Calculated properties

- Lu4NbV3Si4 [I-42m]: SevenNet-l3i5 (machine-learned potential) lowest optical phonon at the zone centre (negative if imaginary) 75.28 cm⁻¹
- CdSSe3Sn3 [#160]: r2SCAN (remark: doubtful: the gap is so narrow that the bands may be inverted) mean electron effective mass 0.24 electron masses
- Cs2Cd2SSe2 [C2/m], +2% biaxial strain in the (100) plane: HSE06 computed smallest direct gap 2.281 eV, energy relative to the unstrained cell 3.081 meV/atom, mean in-plane stress, positive in tension 0.690 GPa
- half-Heusler NiSbV, at 2.5 GPa: LDA computed band gap 0.00 eV
- AuPd [#164]: r²SCAN+SOC density of states within about 0.2 eV of the Fermi level 0.926 states/eV per atom, mean Fermi velocity 3.688 10⁵ m/s
- Al5NiY [#123]: HSE06 density of states within about 0.2 eV of the Fermi level 0.268 states/eV per atom
- Bi3Ga2In4P3 [#25]: r2SCAN lowest optical phonon at the zone centre (negative if imaginary) 17.87 cm⁻¹
- HfS4Sc2 [#65]: r2SCAN lattice constant a 7.386 Å, lattice constant b 10.27 Å, lattice constant c 3.638 Å, density 4.774 g/cm³, mean distance to the nearest neighbour 2.574 Å
- pyrite-type SiO2 [Pa-3]: r2SCAN (remark: without LO-TO splitting) highest zone-center phonon frequency 834 cm⁻¹ [measured: SiO2 (P42/mnm): highest zone-centre phonon 966.2 cm⁻¹ (Raman)]
- CoHf2 [#140]: r2SCAN formation energy -0.21 eV per atom
- CaH4KRb [#107]: rev-vdW-DF2 volume 20.1 Å³ per atom
- InMn [#191]: PBEsol formation energy 0.26 eV per atom
- ordered AlAs0.25Sb0.75 [#25]: PET-OMat-S (machine-learned potential) elastic Debye temperature 297.8 K
- Ag2InS4Sc [#82], +2.4% shear strain between [001] and [100]: PBEsol static dielectric constant 10.2
- Al2O4Sr [#62]: LDA computed smallest direct gap 4.439 eV [measured: Al2O4Sr (P21): optical gap 6.5 eV (onset of fundamental absorption in VUV spectra)]
- zinc-blende ZnS [F-43m], -1% uniaxial strain along [001]: r2SCAN volume 19.5 Å³ per atom [measured: unstrained ZnS (F-43m): volume 19.78 Å³/atom (diffraction)]